DFT results

V₂FeGaN (P4/mmm, #123)
functional: PET-OMat-S (machine-learned potential)
remark: doubtful: the cell is unstable against strain in DFT
bulk modulus: 187 GPa

chromium diarsenide (P-6m2, #187)
functional: vdW-DF3-opt1
bulk modulus: 106 GPa

elemental tin (Pm-3m, #221)
functional: PBEsol
bulk modulus: 54 GPa
experiment: Sn (β, I41/amd): bulk modulus = 58.2 GPa (293 K)

CrCo₃ (Pm-3m, #221)
functional: PBEsol
bulk modulus: 294 GPa

Rb₂HCl (P4/mmm, #123)
functional: LDA
bulk modulus: 18 GPa

face-centered cubic iridium
functional: MACE-MPA-0 (machine-learned potential)
bulk modulus: 447 GPa
experiment: bulk modulus = 339 GPa (fcc, high-pressure powder XRD)

Al3GaN3P (P1)
functional: PET-MAD-S 1.6 (machine-learned potential)
bulk modulus: 158 GPa

Ag₂ZnGeSe₃Te (Ama2, #40)
functional: PET-OMAD-S (machine-learned potential)
bulk modulus: 52 GPa

Ba₃Ce₄O₉ (R3, #146)
functional: MACE-MPA-0 (machine-learned potential)
bulk modulus: 78 GPa

PrAgAl₃ (I4mm, #107)
functional: r2SCAN
bulk modulus: 76 GPa

KU₂S₆ (Immm, #71)
functional: MACE-MPA-0 (machine-learned potential)
bulk modulus: 41 GPa

TiZnCd₂ (P4/mmm, #123), keeping the TiZnIn₂ lattice
functional: SevenNet-l3i5 (machine-learned potential)
bulk modulus: 58 GPa